Computed values

PBE+U run on CoNa₃B₃O₇ in P-1 finished: cell volume per atom = 12.4 A^3/atom
SevenNet-0 (machine-learned potential) run on NbTa₅ in P2/m finished: cell volume per atom = 18.3 A^3/atom
r2SCAN+D3(BJ) run on ordered W₀.₅Mo₀.₅Te₂ in P2₁/m finished: cell volume per atom = 25.9 A^3/atom
SevenNet-l3i5 (machine-learned potential) run on ordered AlP₀.₅As₀.₂₅Sb₀.₂₅ in Pmm2, +1% [010] uniaxial strain finished: cell volume per atom = 23.7 A^3/atom
LDA run on LiNbO₃ (lithium niobate) in C2/m finished: cell volume per atom = 11.4 A^3/atom; vs measured: LiNbO3 (R3c): volume 10.63 Å³/atom (293 K, diffraction)
MACE-MPA-0 (machine-learned potential) run on Ta₂Si₃C₅ in R3m finished: cell volume per atom = 12.1 A^3/atom
PBEsol run on K₂S₂O₄ClF in Pm, -3% [100] uniaxial strain finished: cell volume per atom = 19.9 A^3/atom
r2SCAN run on zinc-blende indium phosphide in F-43m finished: cell volume per atom = 25.8 A^3/atom; vs measured: volume 25.41 Å³/atom (diffraction)
PBEsol run on In₂CuCoLi₄ in R3m, -0.75% (11-20) biaxial strain finished: cell volume per atom = 14.5 A^3/atom
PET-MAD-S 1.6 (machine-learned potential) run on Ge3SiO8 in R-3, -2% biaxial strain in the (10-10) plane finished: cell volume per atom = 8.1 A^3/atom
PBE+D3(BJ) run on ordered CdSe₀.₅Te₀.₅ in P3m1 finished: cell volume per atom = 31.9 A^3/atom
PBEsol run on GeSi₂O₆ in C222, +1.5% (001) biaxial strain finished: cell volume per atom = 14.8 A^3/atom
rev-vdW-DF2 run on MgGeTi₂O₆ in R3 finished: cell volume per atom = 11.1 A^3/atom
PBE run on YCo2Si in P63/mmc finished: cell volume per atom = 14.4 A^3/atom
MACE-MPA-0 (machine-learned potential) run on ordered CsPbCl₁.₅I₁.₅ in P-4m2 finished: cell volume per atom = 45.7 A^3/atom
PET-OMat-S+D3(BJ) (machine-learned potential) run on MgTi2P2O10 in P21/c finished: cell volume per atom = 11.7 A^3/atom
PBEsol run on ordered CdS₀.₁₂₅Te₀.₈₇₅ in Pmmm finished: cell volume per atom = 26.2 A^3/atom
optB88-vdW run on SnPbTe₂ in Pmma, -1% (001) biaxial strain finished: cell volume per atom = 35.1 A^3/atom
SevenNet-l3i5 (machine-learned potential) run on YGaN2 in I41/amd finished: cell volume per atom = 12.6 A^3/atom
PBEsol run on Sr2ZrTiO6 in Pmm2, at 2 GPa finished: cell volume per atom = 13.0 A^3/atom
PET-MAD-S 1.6 (machine-learned potential) run on β-silicon nitride, at 4 GPa finished: cell volume per atom = 10.2 A^3/atom; vs measured: Si3N4 (P63/m) at ambient pressure: volume 10.40 Å³/atom (295 K, diffraction)
PET-OMat-S+D3(BJ) (machine-learned potential) run on Mo2S3Te in P3m1 finished: cell volume per atom = 18.9 A^3/atom
PBEsol run on Pb2SnSe2Te in I4mm, -2.25% uniaxial strain along [100] finished: cell volume per atom = 29.3 A^3/atom
PET-OMat-S (machine-learned potential) run on AlGaAg in R-3m finished: cell volume per atom = 19.5 A^3/atom
PBEsol run on AgAlTe2 in Pm, +1.5% uniaxial strain along [100] finished: cell volume per atom = 27.0 A^3/atom; vs measured: unstrained AgAlTe2 (I-42d): volume 29.31 Å³/atom (diffraction)
BLYP run on RhTa₂ in I4/mcm finished: cell volume per atom = 17.8 A^3/atom
MEAM (force field) run on L11 CuPt, +1% [0001] uniaxial strain finished: cell volume per atom = 13.9 A^3/atom
PBEsol run on GaInS₃ in C2/m finished: cell volume per atom = 21.6 A^3/atom
PBEsol run on CSi₉ in I-4m2 finished: cell volume per atom = 17.8 A^3/atom
PBE run on Ba₆SiN₂Te in P-6m2 finished: cell volume per atom = 33.1 A^3/atom
LDA run on ordered Sn₀.₇₅Si₀.₂₅C in P-43m, -0.8% (001) biaxial strain finished: cell volume per atom = 13.9 A^3/atom
GFN1-xTB (tight binding) run on 2H-Si₀.₅Ge₀.₅, -1.6% (0001) biaxial strain finished: cell volume per atom = 22.6 A^3/atom